DFT results

## orthorhombic TaPt6Ga in No. 65
r2SCAN meta-GGA results
density: 19.20 g/cm³
mean distance to the nearest neighbour: 2.746 Å
lattice constant a: 5.588 Å
lattice constant b: 16.71 Å
lattice constant c: 7.899 Å

## Ni3AgCuGa3 in Pmm2, -1.5% biaxial strain in the (100) plane
DFT (PBEsol) results
density of states within about 0.2 eV of the Fermi level: 0.477 states/eV per atom
energy relative to the unstrained cell: 3.625 meV/atom
mean in-plane stress, positive in tension: -2.989 GPa

## trigonal MgCd3SeTe3 in No. 156, biaxial ε∥ = -1.2%, (0001) plane
HSEsol results
calculated smallest direct gap: 1.267 eV
median energy of the optical transitions: 5.292 eV

## KRb5Ag2Br4 in C2/m
DFT (PBEsol) results
volume: 40.9 Å³ per atom

## tetragonal Rh5Ni in No. 123
r2SCAN-L results
calculated band gap: 0.00 eV

## monoclinic Ge2ZrTiO6 in No. 6, in the Ge2HfZrO6 lattice
SOGGA11-X results
calculated band gap: 5.42 eV

## trigonal PoBiBr in No. 156, uniaxial [11-20] strain of +1%
r2SCAN+rVV10 results
onset of strong absorption (10 per μm): 1.842 eV
reflectance at 589 nm: 42.45 %
refractive index at 589 nm: 4.577
extinction coefficient at 589 nm: 0.843
refractive index at 193 nm: 0.675
extinction coefficient at 193 nm: 1.303

## Ag2Al in Cmmm, -1% uniaxial strain along [010]
SevenNet-l3i5 (machine-learned potential) results
volume: 17.2 Å³ per atom

## monoclinic KMgCuSe2 in No. 13
DFT (PBEsol) results
density: 3.709 g/cm³
mean distance to the nearest neighbour: 2.543 Å
lattice constant a: 7.420 Å
lattice constant b: 5.534 Å
lattice constant c: 6.541 Å
β of the conventional cell: 108.2 °

## ScInPo2 in P-3m1
DFT (PBEsol) results
volume: 31.9 Å³ per atom

## rhombohedral MgCd4S3Se2 in No. 160
HSE06 hybrid DFT results
volume: 26.3 Å³ per atom

## monoclinic ZrPtS4 in No. 10, uniaxial [001] strain of +1%
rVV10 results
mean electron effective mass: 0.43 electron masses

## monoclinic Li5BiO5 in No. 12
DFT (PBEsol) results
hole mass (harmonic mean over directions): 1.185 m_e

## Sc4IrAg2Zn in R-3m, at 12 GPa
r2SCAN meta-GGA results
change in volume: -9.063 %

## triclinic CH3N3O2Se in No. 2, biaxial ε∥ = +0.8%, (010) plane
rVV10 results
hole mass (harmonic mean over directions): 3.720 m_e
energy relative to the unstrained cell: 0.120 meV/atom
mean in-plane stress, positive in tension: 0.196 GPa

## Ag2AlBO4 in I-4
r2SCAN meta-GGA results
lattice constant a: 4.838 Å
lattice constant c: 7.436 Å
density: 6.059 g/cm³
mean distance to the nearest neighbour: 1.752 Å

## tetragonal La3AuN3 in No. 123
HSE06 hybrid DFT results
density of states within about 0.2 eV of the Fermi level: 0.222 states/eV per atom
shear modulus (Hill average): 70.09 GPa
Young's modulus (Hill average): 177.8 GPa
elastic constant C11: 205.5 GPa
elastic constant C12: 83.67 GPa
elastic constant C13: 72.62 GPa

## triclinic C11H17NO3 in No. 1, uniaxially strained by +1.5% along [001], zero transverse strain
r2SCAN+D3(BJ) results
remark: doubtful
mean electron effective mass: 5.05 electron masses

## tetragonal Ag2ZnSiTe4 in No. 82
HSE06 hybrid DFT results
volume: 30.1 Å³ per atom

## rhombohedral AgCu2In4 in No. 166
DFT (PBEsol) results
formation energy: 0.01 eV per atom

## Ba2CaNbS6 in C2/m
PET-OMat-S (machine-learned potential) results
volume: 26.3 Å³ per atom

## triclinic C18H14O2Se2 in No. 2, biaxial ε∥ = -0.75%, (010) plane
HSE06+D3(BJ) results
calculated band gap: 1.06 eV

## tetragonal RuPtAl2 in No. 123
DFT (PBEsol) results
lowest optical phonon at the zone centre (negative if imaginary): 135.7 cm⁻¹
reflectance at 589 nm: 50.68 %
refractive index at 589 nm: 3.244
extinction coefficient at 589 nm: 2.881
refractive index at 193 nm: 2.318

## rhombohedral CoPtF6 in No. 148
MACE-MPA-0 (machine-learned potential) results
volume: 13.7 Å³ per atom
expt.: volume 12.46 Å³/atom (diffraction)